Calculated properties

[GGA-PBEsol] Ba3SrBi2 (Immm): formation energy per atom = -0.90 eV atom⁻¹
[DFT-LDA] MgGeTi2O6 (R3) (remark: doubtful: it includes the strain energy of another functional's geometry): formation energy per atom = -2.90 eV atom⁻¹
[WC] LuNbSe6 (Pm), ultrathin sheet, number of layers: 1 (remark: doubtful: it includes the strain energy of another functional's geometry): formation energy per atom = -0.86 eV atom⁻¹
[PBEsol+D3] Sn5S4Se6 (P-3m1) (remark: doubtful: it includes the strain energy of another functional's geometry): formation energy per atom = -0.43 eV atom⁻¹
[MACE-MPA-0 (machine-learned potential)] Ni2CuTe4 (Fd-3m): formation energy per atom = -0.19 eV atom⁻¹
[r²SCAN+D3(BJ)] InAl2N2As (P3m1): formation energy per atom = -0.48 eV atom⁻¹
[rev-vdW-DF2] BAs (P63/mmc), sheet, 1 layer: formation energy per atom = 0.52 eV atom⁻¹
[r²SCAN] GeSiO4 (P-421m) (remark: doubtful: it includes the strain energy of another functional's geometry): formation energy per atom = -2.36 eV atom⁻¹
[GGA-PBE] HfZrC2 (R-3m) (remark: doubtful: it includes the strain energy of another functional's geometry): formation energy per atom = -1.00 eV atom⁻¹
[r²SCAN] Cd2Hg3ZnSe6 (Cm): formation energy per atom = -0.50 eV atom⁻¹
[r²SCAN] Ti2SiGe (C2/m) (remark: doubtful: it includes the strain energy of another functional's geometry): formation energy per atom = -0.50 eV atom⁻¹
[rVV10] Bi4Sb2STe8 (C2/m): formation energy per atom = -0.22 eV atom⁻¹
[DFT-LDA] 2H-SnS2 (P-3m1), sheet, 1 layer (remark: doubtful: it includes the strain energy of another functional's geometry): formation energy per atom = -0.48 eV atom⁻¹
[DFT-LDA] sphalerite-type ZnTe: formation energy per atom = -0.40 eV atom⁻¹; vs experiment: formation enthalpy -0.609 eV/atom (298 K)
[GGA-PBE] CaWO4 (I41/amd): formation energy per atom = -2.63 eV atom⁻¹; vs experiment: CaWO4 (I41/a): formation enthalpy -381.5 kcal/mol (298 K, hydrogen reduction equilibrium)
[GGA-PBE] α-Ti3O5 (remark: doubtful: it includes the strain energy of another functional's geometry): formation energy per atom = -2.97 eV atom⁻¹; vs experiment: Ti3O5 (C2/m): formation enthalpy -2459 kJ/mol (298 K, Kubaschewski thermochemical tables)
[optB86b-vdW] Mo3ReTe8 (Pmm2) (remark: doubtful: it includes the strain energy of another functional's geometry): formation energy per atom = -0.15 eV atom⁻¹
[PET-MAD-S 1.6+D3(BJ) (machine-learned potential)] InGaSeTe (Cm): formation energy per atom = -0.53 eV atom⁻¹
[PET-OMat-S+D3(BJ) (machine-learned potential)] ScInN2 (C2): formation energy per atom = -0.96 eV atom⁻¹
[GGA-PBE] B19 TiPd: formation energy per atom = -0.54 eV atom⁻¹
[MACE-MPA-0+D3(BJ) (machine-learned potential)] InGa5Te5Se (Cm): formation energy per atom = -0.34 eV atom⁻¹
[MACE-MPA-0 (machine-learned potential)] Rb2Cu2Ti2PN3 (Fmm2): formation energy per atom = -0.55 eV atom⁻¹
[PW91] YTaMo2W2 (Imm2) (remark: doubtful: it includes the strain energy of another functional's geometry): formation energy per atom = 0.09 eV atom⁻¹
[DFT-LDA] NbMoS4 (C2/m), ultrathin sheet, number of layers: 1: formation energy per atom = -1.17 eV atom⁻¹
[r²SCAN+D4] α-cristobalite SiO2 (remark: doubtful: it includes the strain energy of another functional's geometry): formation energy per atom = -3.07 eV atom⁻¹; vs experiment: formation enthalpy -909 kJ/mol (α-cristobalite, 298 K)
[MACE-MPA-0 (machine-learned potential)] Co2Cu (P-3m1): formation energy per atom = 0.07 eV atom⁻¹
[GGA-PBE] monoclinic RbTaO3 (C2/m) (remark: doubtful: it includes the strain energy of another functional's geometry): formation energy per atom = -2.59 eV atom⁻¹
[PET-MAD-S 1.6 (machine-learned potential)] SrSi6 (Cmcm): formation energy per atom = -0.07 eV atom⁻¹
[GGA-PBE] LiSbSe2 (Cm) (remark: doubtful: it includes the strain energy of another functional's geometry): formation energy per atom = -0.58 eV atom⁻¹
[r²SCAN+D3(BJ)] InGa2AlP4 (C2) (remark: doubtful: it includes the strain energy of another functional's geometry): formation energy per atom = -0.51 eV atom⁻¹
[r²SCAN] Al5Ga7C3 (P1) (remark: doubtful: it includes the strain energy of another functional's geometry): formation energy per atom = 0.27 eV atom⁻¹
[GGA-PBE] Sn4Se5S3 (Cm), ultrathin sheet, number of layers: 1 (remark: doubtful: it includes the strain energy of another functional's geometry): formation energy per atom = -0.35 eV atom⁻¹